Computed values

- PbBr2 (space group No. 64), (001) plane strained biaxially by +1%: WC calculated energy band gap 2.4 eV [measured: unstrained PbBr2 (Pnma): optical gap 3.93 eV (8 K, two-photon excitation spectroscopy)]
- WMoS4 (space group Pm): HSE06@PBE calculated energy band gap 1.3 eV [measured: WMoS4 (alloy, P63/mmc): band gap 1.4 eV (photoluminescence at ambient conditions)]
- MgGeSn2O6 (space group No. 146): DFT-HSE06 calculated energy band gap 3.0 eV
- 4H diamond (C), +1.6% [0001] uniaxial strain: rSCAN calculated energy band gap 4.8 eV [measured: unstrained C (diamond): band gap 5.47 eV (near room temperature)]